Computed values

| Formula | Space group | Case | Method | Remark | Result | experimental value |
|---|---|---|---|---|---|---|
| SrPd4Si2 | P42/mnm | (001) surface, 3.8 Å film | HSE | doubtful | mean density of states in a window of roughly ±0.2 eV centred on EF 0.486 states/eV per atom | - |
| IrTi3O | Cmcm | (110) face, 11.4 Å slab | HSE12s | doubtful: the cells may differ in a second way, such as a distortion that only some of them made, so their differences needn't come from the stated change | E_vac − EF 3.5 eV | - |
| AuCu4 | Immm | (010) surface, 7.1 Å film | HSE | doubtful: it includes the strain energy of another functional's geometry | specific surface energy 1.3 J m⁻² | Cu0.8Au0.2 (alloy): mean surface energy 1.16 J/m² (1123 K) |
| Mo2AlC | R3m | Nb substituting for Mo (site 2 of 2), 1 in 14 | GGA-PBEsol | - | substitution energy E_sub -0.7 eV | - |
| Al2PtHf6 | P-62m | neutral interstitial H (H_i), calculated in a cell of 27 atoms | HSE | - | mean density of states in a window of roughly ±0.4 eV centred on EF 0.532 states/eV per atom | - |
| 2H-tungsten(IV) sulfide | P63/mmc | - | rev-vdW-DF2 | - | directionally averaged hole effective mass (harmonic mean) 0.686 m_e | WS2 (single-layer 2H, P63/mmc): hole mass 0.45 m_e (monolayer, doped, 85 K, ARPES) |
| YPdAs | P4/nmm | Sb substituting for As, 1 in 8 | GGA-PBEsol | - | mean density of states in a window of roughly ±0.4 eV centred on EF 0.186 states/eV per atom | - |
| NbTi2Ge2 | P4/mbm | neutral vacant Nb site (Va_Nb), calculated in a cell of 40 atoms | r2SCAN+SOC | - | mean density of states in a window of roughly ±0.4 eV centred on EF 0.564 states/eV per atom | - |
| AuLaN | P4/nmm | (100) face, 7.3 Å slab | HSE | - | mean density of states in a window of roughly ±0.2 eV centred on EF 0.146 states/eV per atom | - |
| MoO3 (molybdic anhydride) | Pnna | neutral interstitial F (F_i), calculated in a cell of 32 atoms | DD-r2SCANH | - | theoretical electronic gap between occupied and empty levels 0.000 eV | - |
| CaCs2H4 | I4/mmm | - | HSE | - | directionally averaged hole effective mass (harmonic mean) 1.095 m_e | - |
| L12 Pd3Fe | Pm-3m | - | HISS | - | mean density of states in a window of roughly ±0.4 eV centred on EF 0.367 states/eV per atom; spin polarization P close to the Fermi level -31.44 %; largest atomic spin magnetic moment 3.915 μ_B | ordered moment 2.72 μB (Cu3Au type, for Fe, ordered state) |
| Pt2AuZn7 | P3m1 | (11-20) surface, 4.3 Å film | r²SCAN | doubtful | mean density of states in a window of roughly ±0.2 eV centred on EF 0.330 states/eV per atom | - |
| In6Ag7 | R-3m | (10-11) face, 4.8 Å slab | GGA-PBEsol | - | E_vac − EF 4.2 eV | - |
| Y3Cu4Si2 | C2/m | - | GGA-PBEsol | - | mean density of states in a window of roughly ±0.2 eV centred on EF 0.432 states/eV per atom | - |
| Ni7Fe6Mn | P4/mmm | - | SevenNet-l3i5 (machine-learned potential) | - | bulk modulus B 208 GPa | - |